intermetallic PdMn (Pm-3m), at 10 GPa
functional: PBEsol
magnetic moment: 2.19 Bohr magnetons per atom

MgZnO2 (Pm)
functional: PBEsol
lattice constant a: 5.583 angstrom
unit-cell parameter b: 3.236 angstrom
unit-cell parameter c: 7.880 angstrom
mass per unit volume: 4.258 g/cm3
nearest-neighbor distance averaged over all atoms: 1.970 angstrom
β angle of the conventional unit cell: 90.18 degrees

2H-tungsten diselenide, -3% biaxial strain in the (0001) plane
functional: PBE+D3(BJ)
lattice strain perpendicular to the (0001) planes: 1.208 %

manganese tin nitride Mn3SnN (R-3m), at 4 GPa
functional: LDA
magnetic moment: 0.00 Bohr magnetons per atom
measured: Mn3SnN (perovskite, Pm-3m) at ambient pressure: saturation moment per atom = 0.396 μB (ferromagnetic, per Mn atom)

chromium iron carbide Cr2Fe2C (P4/mmm), -2% uniaxial strain along [001]
functional: LDA
remark: doubtful: the average over energy may be far from the value at the Fermi level itself, and can even change the other way
DOS near E_F (about ±0.2 eV): 0.911 states/eV per atom

NaLi2VF6 (P21/c)
functional: r2SCAN
highest spin magnetic moment among all atomic sites: 1.860 Bohr magnetons

Na4Ag4SeSTe2 (I4mm), +3.6% biaxial strain in the (001) plane
functional: r2SCAN
calculated minimum direct band gap: 0.666 eV

calcium osmium hydride Ca2OsH6 (Fm-3m), -1% biaxial strain in the (110) plane
functional: PBE
remark: without LO-TO splitting
maximum zone-center phonon frequency (no LO-TO splitting): 1924 cm^-1

Ge2Si (Pmn2_1)
functional: LDA
bulk modulus B_0: 82 GPa

wurtzite AlSb (P63mc), -1.5% biaxial strain in the (0001) plane
functional: PBEsol
remark: doubtful
ε(0): 12.8
measured: unstrained AlSb (F-43m): static permittivity = 12.04

SnGe3Te4 (Cm)
functional: AM05
m_h* (harmonic average over directions): 0.076 mₑ

TiSi2O6 (C222), -1.5% biaxial strain in the (100) plane
functional: rigid-ion Morse (force field)
V/N: 15.3 Å³ per atom

SnGeSiN4 (Pm), +1.8% shear strain between [010] and [001]
functional: PBE
m_e*: 0.26 mₑ

manganese titanium oxide MnTiO4 (Cmmm)
functional: MACE-MPA-0 (machine-learned potential)
remark: not the ground state; without LO-TO splitting
maximum zone-center phonon frequency (no LO-TO splitting): 689 cm^-1

SrMnOF4 (Fdd2)
functional: PBE+U
V/N: 13.7 Å³ per atom

nickel monoxide (P4_2/mmc), +2% uniaxial strain along [100]
functional: rigid-ion Morse (force field)
remark: without LO-TO splitting
maximum zone-center phonon frequency (no LO-TO splitting): 775 cm^-1
measured: unstrained NiO (R-3m): highest zone-centre phonon = 398.6 cm⁻¹ (295 K, infrared reflectivity)